Computed values

[HSE06@PBE] ordered Hf0.75Zr0.25O2 [P-42m, No. 111]: calculated width of the largest electronic gap close to EF = 6.379 eV, calculated energy gap between occupied and unoccupied states = 6.379 eV
[rev-vdW-DF2] ZrPtS4 [P3m1, No. 156]: calculated width of the largest electronic gap close to EF = 0.359 eV, calculated energy gap between occupied and unoccupied states = 0.359 eV
[PBE+D3(BJ)] ordered In0.75Ga0.25Se [P3m1, No. 156], -2% biaxial strain in the (0001) plane: calculated width of the largest electronic gap close to EF = 0.701 eV, calculated energy gap between occupied and unoccupied states = 0.701 eV
[MS2] ordered Hf0.25Ti0.75O2 [P2/m, No. 10], Cl_O (site 3 of 4), 12.5% Cl doping: calculated width of the largest electronic gap close to EF = 2.219 eV, calculated energy gap between occupied and unoccupied states = 0.000 eV
[PBEsol] Cd2ZrO4 [Fd-3m, No. 227], V_O⁰, calculated in a cell of 28 atoms: calculated width of the largest electronic gap close to EF = 1.534 eV, calculated energy gap between occupied and unoccupied states = 1.534 eV
[HSEsol] LaLuO2S [P3m1, No. 156], Ca_La, +1.5% biaxial strain in the (0001) plane (indexed on the ordered cell), 1 in 7: calculated width of the largest electronic gap close to EF = 3.046 eV, calculated energy gap between occupied and unoccupied states = 0.000 eV, net magnetic moment of the simulation cell (spin only) = 1 μ_B, largest local magnetic moment (spin contribution) = 0.246 μ_B
[HSE06] HfS2 [P6_3mc, No. 186], S_i⁰, calculated in a cell of 24 atoms: calculated width of the largest electronic gap close to EF = 1.319 eV, calculated energy gap between occupied and unoccupied states = 1.319 eV [measured: undoped HfS2 (1T, CdI2-type, P-3m1): band gap 1.99 eV (300 K, optical absorption)]
[HSE06] SiO2 [C2, No. 5]: calculated width of the largest electronic gap close to EF = 7.524 eV, calculated energy gap between occupied and unoccupied states = 7.524 eV [measured: SiO2 (P3221): optical gap 8.5 eV (the onset of absorption, not the exciton's peak, at 80 K, by optical absorption, on a single crystal)]
[PBE+U] Li4MoCrO8 [Amm2], neutral Cr-on-Li antisite (site 2 of 3), 28-atom cell (remark: doubtful): calculated width of the largest electronic gap close to EF = 0.789 eV
[HSE06] ordered Sn0.125Si0.375Ge0.5 [P1, No. 1], Si_Ge⁰ (site 6 of 8), calculated in a cell of 32 atoms: calculated width of the largest electronic gap close to EF = 0.611 eV, calculated energy gap between occupied and unoccupied states = 0.611 eV
[GFN1-xTB (tight binding)] ordered W0.5Mo0.5S0.5Se1.5 [P3m1, No. 156] (remark: doubtful: it relaxed to a cell whose proportions differ from the given one's by over 8%): calculated width of the largest electronic gap close to EF = 0.855 eV, calculated energy gap between occupied and unoccupied states = 0.855 eV
[PBEsol] CaMg2As2 [P-3m1, No. 164]: calculated width of the largest electronic gap close to EF = 1.141 eV, calculated energy gap between occupied and unoccupied states = 1.141 eV
[PBE0@PBE] Pb4SnSe4Te [Cm, No. 8], Te_Se⁰ (site 3 of 4), calculated in a cell of 30 atoms: calculated width of the largest electronic gap close to EF = 0.955 eV, calculated energy gap between occupied and unoccupied states = 0.955 eV [measured: undoped Pb4SnSe4Te (alloy, Fm-3m): band gap 0.14 eV (300 K, handbook value)]
[r2SCAN0] LiMnF3 [R-3, No. 148], Pb_Li, 1 out of 8: calculated width of the largest electronic gap close to EF = 3.523 eV, calculated energy gap between occupied and unoccupied states = 2.940 eV, net magnetic moment of the simulation cell (spin only) = 1 μ_B, largest local magnetic moment (spin contribution) = 4.657 μ_B
[r2SCAN] Y2Sc5InN8 [Cmmm], Zr substituting for Y (site 2 of 2), 16.7% Zr: calculated width of the largest electronic gap close to EF = 0.880 eV, calculated energy gap between occupied and unoccupied states = 0.000 eV
[HSE06@PBE] ordered Cd0.6Zn0.4S0.8Se0.2 [Cm, No. 8]: calculated width of the largest electronic gap close to EF = 1.464 eV, calculated energy gap between occupied and unoccupied states = 1.464 eV
[HSE06] inverse perovskite LiBaH3: calculated width of the largest electronic gap close to EF = 3.332 eV, calculated energy gap between occupied and unoccupied states = 3.332 eV
[vdW-DF-cx] ordered CdSe0.5Te0.5 [R3m, No. 160], P_Se, 1 out of 7: calculated width of the largest electronic gap close to EF = 0.410 eV, calculated energy gap between occupied and unoccupied states = 0.000 eV
[PBEsol] rock-salt SrO [Fm-3m, No. 225], V_O⁰, calculated in a cell of 32 atoms: calculated width of the largest electronic gap close to EF = 2.566 eV, calculated energy gap between occupied and unoccupied states = 0.000 eV [measured: undoped SrO (Fm-3m): band gap 5.8 eV]
[PBE] Ga2Te2S [Cc], neutral Ga vacancy (next to 1 S and 3 Te), 40-atom cell (remark: doubtful: the moment doesn't fit the electron count, so bands are partly filled on this k-mesh): calculated width of the largest electronic gap close to EF = 0.513 eV, calculated energy gap between occupied and unoccupied states = 0.000 eV
[PBE+D3(BJ)] B2SbAs [P-4m2, No. 115], Ge_As, 25% Ge doping: calculated width of the largest electronic gap close to EF = 0.708 eV, calculated energy gap between occupied and unoccupied states = 0.000 eV
[PBE0@PBE] MgZnSe2 [P3m1], under -0.8% of biaxial strain in the (0001) plane: calculated width of the largest electronic gap close to EF = 3.534 eV, calculated energy gap between occupied and unoccupied states = 3.534 eV
[PBE+D3] Na3Cu5O4 [Cm, No. 8], V_O⁰ (next to 2 Cu), calculated in a cell of 24 atoms: calculated width of the largest electronic gap close to EF = 0.813 eV, calculated energy gap between occupied and unoccupied states = 0.813 eV
[HSE06] HfTi2VO8 [Pm, No. 6], v_O⁰ (site 4 of 8), calculated in a cell of 24 atoms (remark: doubtful): calculated width of the largest electronic gap close to EF = 1.415 eV